First-principles data

| Crystal | Symmetry | Case | Functional | Atomic volume [Å^3/atom] | experiment |
|---|---|---|---|---|---|
| C4H5NO4S | #2 | (100) in-plane biaxial strain of -1% | PET-MAD-S 1.6+D3(BJ) (machine-learned potential) | 9.8 | unstrained C4H5NO4S (P-1): volume = 10.29 Å³/atom (150 K, diffraction) |
| HfFeRhAl | #216 | - | r2SCAN | 14.3 | - |
| La4BiSbS4 | #123 | - | MACE-MPA-0 (machine-learned potential) | 30.4 | - |
| SeOCl2 | P21/m | at 1.5 GPa | rev-vdW-DF2 | 21.6 | - |
| Hf2OsPdP2 | P-4m2 | - | LDA | 17.2 | - |
| Zn4N | #221 | - | LDA | 13.2 | - |
| ordered Ba0.5Sr0.5Al2Se2Te2 | #21 | - | PBEsol | 30.5 | - |
| TaCo2Pd | Pmmn | - | PET-OMat-S (machine-learned potential) | 13.3 | - |
| SrCa2As2 | P-3m1 | - | LDA | 28.6 | - |
| K2CdSiTe4 | #42 | (010) in-plane biaxial strain of +2.25% | PET-OMAD-S (machine-learned potential) | 32.6 | - |
| MgNi4Ga3 | #166 | at a pressure of 8 GPa | r2SCAN | 11.7 | - |
| L10 AuCu | #123 | +0.8% uniaxial deformation along [110] | r2SCAN | 14.5 | unstrained AuCu (P4/mmm): volume = 14.39 Å³/atom (diffraction) |
| Rb2FeSe2O6 | #166 | - | MACE-MPA-0 (machine-learned potential) | 17.2 | - |
| L12 ScIr3 | #221 | at a pressure of 2 GPa | HSE06 | 14.8 | - |
| In2Sn7 | #162 | - | PET-OMAD-S (machine-learned potential) | 26.1 | - |
| Hf8Zn | #139 | - | PBEsol | 20.6 | - |